[r²SCAN+rVV10] MgTe (magnesium telluride) (F4̄3m): computed minimum direct energy gap = 3.07 eV; vs expt.: band gap = 3.5 eV (quoted in the Experimental column of Table 1)
[HSE06] NaSbP₂Se₆ (P2₁): computed minimum direct energy gap = 2.44 eV